Computed values

| Crystal | Symmetry | Case | Theory | Remark | Result | experiment |
|---|---|---|---|---|---|---|
| SrYO | P-1 | neutral O vacancy (site 1 of 2), 36-atom cell | DFT-r2SCAN | - | DOS near EF (about ±0.4 eV) 0.726 states/eV per atom | - |
| orthorhombic AgAlCu6 | Cmmm | - | DFT-PBEsol | doubtful: it relaxed to a cell whose proportions differ from the given one's by over 8% | DOS near EF (about ±0.4 eV) 0.276 states/eV per atom; ΔH_mix relative to Cu3Al (Immm) and Cu3Ag (Immm) 2.982 meV atom⁻¹ | - |
| rhombohedral BaCa | R-3m | neutral Kr_{i} center, 32-atom cell | DFT-r2SCAN | - | maximum atomic displacement in the host lattice 0.678 angstrom | - |
| monoclinic CdMgSeTe | Cc | neutral V_{Se} center, 32-atom cell, from the pure elements | DFT-r2SCAN | - | E_f 3.60 eV | - |
| monoclinic Ba2Br3ClH2 | Pm | - | DFT-r2SCAN | doubtful | conduction-band effective mass 0.57 m₀ | - |
| orthorhombic FeSiU | Pnma | - | DFT-r2SCAN | - | mean atomic volume 15.0 A^3/atom | volume = 16.23 Å³/atom (diffraction) |
| tetragonal LaPdRuSi2 | I-4m2 | - | DFT-r2SCAN | - | DOS near EF (about ±0.4 eV) 0.524 states/eV per atom | - |
| TaIr5Al4 | P4/mmm | Nb substituting for Ta, 1 in 4 | optB86b-vdW | doubtful: it includes the strain energy of another functional's geometry | substitution energy 0.08 eV | - |
| YSc6InN8 | C2/m | neutral N vacancy (next to 5 Sc and 1 Y), 32-atom cell | DFT-HSE06 | - | theoretical largest gap near EF 0.797 eV; theoretical energy gap between occupied and unoccupied states 0.000 eV | - |
| tetragonal FeRhTi4 (110) | P4/mmm | 4.2 Å film | HSE12+SOC | - | theoretical band gap Eg 0.00 eV | - |
| orthorhombic FeNTi3 | Cmcm | - | DFT-r2SCAN | - | a-axis lattice constant 2.988 angstrom; unit-cell edge length b 10.39 angstrom; unit cell dimension c 8.077 angstrom | - |
| UCuGa | P63/mmc | (10-10) surface, 7.9 Å film | DFT-r2SCAN | doubtful: it includes the strain energy of another functional's geometry | specific surface energy 1.58 J m⁻² | - |
| monoclinic GaNb5Sn2 (010) | C2/c | 10.6 Å film | DFT-r2SCAN | - | work function 4.31 eV | - |
| PdCuZn2 | P4/mmm | - | DFT-HSE06 | doubtful: it relaxed to a cell whose proportions differ from the given one's by over 8% | DOS near EF (about ±0.4 eV) 0.281 states/eV per atom | - |
| monoclinic Hf2Se4Te2Zr | Cm | ultrathin sheet, 1 layer | HSE06+D3 | - | theoretical band gap Eg 0.58 eV | - |
| orthorhombic NSi | Pnnm | - | DFT-PBEsol | - | mean atomic volume 12.6 A^3/atom | - |
| Ba3In2Ge4 | C2/m | (001) surface, 17.4 Å film | DFT-PBEsol | - | specific surface energy 0.57 J m⁻² | - |
| orthorhombic Ag2CrF8Ga (010) | Cmmm | 11.4 Å film | DFT-r2SCAN | - | specific surface energy 0.14 J m⁻² | - |
| orthorhombic Hg3S2Se (010) | Cmc21 | 3.6 Å film | DFT-HSE06 | - | CBM depth below vacuum 4.15 eV | - |
| Fr4RbBr5 | Immm | - | DFT-HSE06 | - | mean atomic volume 50.7 A^3/atom | - |
| tetragonal BLa2NiPd4Pt | I4mm | - | DFT-r2SCAN | - | volumetric mass density 10.47 g/cm³; mean nearest-neighbor separation 2.342 angstrom; a-axis lattice constant 6.012 angstrom; unit cell dimension c 8.491 angstrom; mean nearest-neighbour distance of Pt 2.152 angstrom; mean nearest-neighbour distance of Ni 1.992 angstrom | - |
| rhombohedral Hf4N7Ti3 | R3m | C_{N} center (site 5 of 7), 4.76% C | DFT (LDA) | - | DOS near EF (about ±0.4 eV) 0.344 states/eV per atom | - |
| cubic AuInMg (110) | F-43m | 4.5 Å film | DFT-HSE06 | - | DOS near EF (about ±0.2 eV) 0.551 states/eV per atom | - |
| orthorhombic GeSi3VW | Amm2 | neutral v_{Ge} center, 36-atom cell | DFT-r2SCAN | - | DOS near EF (about ±0.4 eV) 0.413 states/eV per atom | - |